{"formula": "C", "sg": "Fd-3m", "xc": "PET-MAD-S 1.6 (machine-learned potential)", "volume [Å³/atom]": 5.6, "experiment": "volume = 5.67 Å³/atom (diffraction)"}
{"formula": "HfOTe", "sg": "P3m1", "xc": "r2SCAN+rVV10", "volume [Å³/atom]": 19.8}
{"formula": "LaY3N4", "sg": "Cmmm", "case": "+1% biaxial strain parallel to (001)", "xc": "PET-OMAD-S (machine-learned potential)", "energy relative to the unstrained cell [meV/atom]": 3.214, "mean in-plane stress, positive in tension [GPa]": 3.287}
{"formula": "rosiaite-type SrSb2O6", "xc": "PBE", "volume [Å³/atom]": 15.1, "experiment": "volume = 14.35 Å³/atom (294 K, diffraction)"}
{"formula": "Li2AgAl", "sg": "F-43m", "xc": "AM05", "density of states within about 0.2 eV of the Fermi level [states/eV per atom]": 0.326, "mean Fermi velocity [10⁵ m/s]": 9.921}
{"formula": "Al6N5As", "sg": "Cm", "xc": "PBEsol+D3", "density of states within about 0.4 eV of the Fermi level [states/eV per atom]": 0.026}
{"formula": "SnGeTe2", "sg": "Fd-3m", "xc": "PBEsol", "energy relative to the R-3m order [meV/atom]": 0.080}
{"formula": "InSb3Te6", "case": "free-standing 2D crystal", "xc": "PBEsol", "remark": "doubtful", "ionization potential [eV]": 4.92}